According to TASK, Mg2Al2MnS6 in C2/m has a net magnetic moment μ of 0.5 μB per atom.
At the DFT-PBEsol level, Pt4Co2PdNi in Amm2 shows a net magnetic moment μ of 0.8 μB per atom.
At the MS2 level, the Fe-Al compound Fe$_{8}$Al$_{3}$ in R$\bar{3}$m (FM) shows a net magnetic moment μ of 1.6 μB per atom.
At the r2SCAN+rVV10 level, C$_{8}$H$_{32}$B$_{6}$CrO$_{2}$ in P2$_{1}$/c (remark: not the ground state; doubtful: the run may have ended in a false, metastable or unconverged electronic or spin state) shows a net magnetic moment μ of 0.0 μB per atom.
At the DFT-PBEsol level, the gadolinium manganese ruthenium germanide GdMnRuGe$_{2}$ in I$\bar{4}$m2 (remark: not the ground state) shows a net magnetic moment μ of 1.9 μB per atom.
At the DFT-HSE06 level, Mg2Mn2S3Se in R3m (remark: not the ground state) shows a net magnetic moment μ of 1.2 μB per atom.
According to DFT (LDA), the Rh-Co compound Rh$_{2}$Co in C2/m has a net magnetic moment μ of 0.7 μB per atom.
According to DFT-HSE06, the Ni-Ag-Pd-Au compound NiAgPd$_{2}$Au$_{2}$ in P3m1 has a net magnetic moment μ of 0.2 μB per atom.
According to BEEF-vdW, C$_{10}$H$_{12}$Br$_{2}$CuN$_{4}$O$_{2}$ in P$\bar{1}$ (remark: doubtful: it relaxed to a cell whose proportions differ from the given one's by over 8%) has a net magnetic moment μ of 0.0 μB per atom.
According to DFT-PBE, the tantalum nickel boride TaNiB$_{2}$ in Pnma has a net magnetic moment μ of 0.0 μB per atom.
According to DFT-r2SCAN, the Fe-Pd-Ni compound FePd$_{4}$Ni$_{4}$ in I4/mmm has a net magnetic moment μ of 0.8 μB per atom.
According to DFT-r2SCAN, Fe2BC in P-6m2 has a net magnetic moment μ of 0.3 μB per atom.
According to SOGGA11, the cesium gold manganese telluride CsAuMnTe$_{2}$ in Cmme (parallel spins) has a net magnetic moment μ of 1.0 μB per atom.
At the DFT-PBEsol level, the thallium lithium manganese hydride Tl$_{2}$LiMnH$_{6}$ in P$\bar{3}$m1 (under 4 GPa pressure) shows a net magnetic moment μ of 0.2 μB per atom.
According to DFT-r2SCAN, the Ti-Au-In compound Ti$_{3}$Au$_{2}$In in P4/mmm (remark: doubtful) has a net magnetic moment μ of 0.5 μB per atom.
Measurements on unstrained PuSb (Fm-3m) find a saturation moment per atom of 0.34 μB (single crystal, 5 K, SQUID magnetization). At the PBEsol+SOC level, the plutonium antimonide PuSb in Fm$\bar{3}$m (+2.25% (001) biaxial strain, out-of-plane dimension fixed) shows a net magnetic moment μ of 2.3 μB per atom.
At the DFT-PBEsol level, the gadolinium lutetium nitride GdLu$_{5}$N$_{6}$ in C2/m shows a net magnetic moment μ of 0.6 μB per atom.
At the DFT-r2SCAN level, half-Heusler ErNiSb in F$\bar{4}$3m shows a net magnetic moment μ of 1.0 μB per atom.
In experiments on CsNiF3 (phase not stated), the saturation moment per atom is 0.12 μB (4.2 K, not the form ordering near 2.7 K). At the PBEsol+U level, the cesium nickel fluoride CsNiF$_{3}$ in Pm$\bar{3}$m (remark: not the ground state) shows a net magnetic moment μ of 0.4 μB per atom.
At the DFT-PBEsol level, Fe6PtPdNi2 in P4mm (-1.5% biaxial strain in the (001) plane) shows a net magnetic moment μ of 1.8 μB per atom.
According to optB88-vdW, zeta-Mn2N in Pbcn has a net magnetic moment μ of 1.3 μB per atom.
At the DFT-PBEsol level, the Fe-Rh-Al compound FeRh$_{3}$Al$_{2}$ in P4/mmm shows a net magnetic moment μ of 0.7 μB per atom.
According to DFT-PBEsol, the tantalum vanadium oxide TaV$_{3}$O$_{8}$ in R$\bar{3}$ (with the lattice vectors of TaIr$_{3}$O$_{8}$) has a net magnetic moment μ of 0.3 μB per atom.
At the DFT-PBEsol level, the Mn-Co-Ga compound MnCoGa in I4mm shows a net magnetic moment μ of 1.4 μB per atom.